Computed values

compound	space group	system	theory	remark	result	experimental value
3R-WS2	R3m	sheet, 2 layers	PBE+D3(BJ)	-	energy of cleavage 0.6 J/m^2	-
cobalt manganese phosphide CoMnP$_{2}$	No. 31	(010) surface, film thickness 10.2 Å	DFT-PBEsol	doubtful	density of electronic states g(E) within roughly 0.2 eV on either side of the Fermi level 0.852 states/eV per atom	-
molybdenum cobalt silicide MoCoSi	No. 216	substitutional vanadium on the Mo site, sublattice concentration 1/8	DFT-PBEsol	-	cell parameter a 5.471 Å; average bond length at the dopant site (4 nearest neighbors) 2.340 Å; per-atom volume change ΔV/V$_{0}$ -0.851 %	-
LiCo2O4	P2/m	-	DFT-PBE	doubtful	density of electronic states g(E) within roughly 0.4 eV on either side of the Fermi level 0.514 states/eV per atom; degree of spin polarisation around E$_{F}$ -64.52 %	-
D019 Fe$_{3}$Ga(0001) surface	No. 194	film thickness 8.2 Å	DFT-PBE	doubtful: it includes the strain energy of another functional's geometry	surface energy σ 1.8 J/m^2	-
ilmenite ZnSnO$_{3}$	-	-	DFT-PBE	-	cell parameter a 5.375 Å; lattice parameter c 14.29 Å; crystallographic density D$_{x}$ 6.469 g/cc; mean nearest-neighbour (NN) spacing 2.055 Å; minimum nearest-neighbour distance 2.052 Å	a = 5.284, c = 14.091 Å (powder, X-ray diffraction)
intermetallic W$_{4}$TaMo$_{3}$	No. 6	-	DFT (r2SCAN)	-	formation enthalpy 0.1 eV per atom	-
intermetallic YCu(110) surface	No. 221	film thickness 9.7 Å	PW91	-	vacuum work function 2.7 eV	-
cobalt nickel silicide Co$_{3}$Ni$_{2}$Si$_{10}$	No. 2	point defect Cu$_{\mathrm{Ni}}$, sublattice concentration 1/4	DFT-PBE	doubtful: it includes the strain energy of another functional's geometry	substitution energy 1.6 eV	-
MgIr2Si	Fm-3m	(110) surface, 8.4 Å film	DFT (LDA)	doubtful: it includes the strain energy of another functional's geometry	surface energy σ 1.7 J/m^2	-
ordered HfSTe$_{0.5}$Se$_{0.5}$	No. 156	neutral point defect V$_{\mathrm{S}}$ (site 2 of 4), supercell of 36 atoms	PBE+D3(BJ)	doubtful	density of electronic states g(E) within roughly 0.4 eV on either side of the Fermi level 0.261 states/eV per atom	-
cobalt silicide CoSi$_{2}$	-	slab cut parallel to the (110) plane, thickness t ≈ 10 Å	DFT-PBE	-	vacuum work function 4.7 eV	-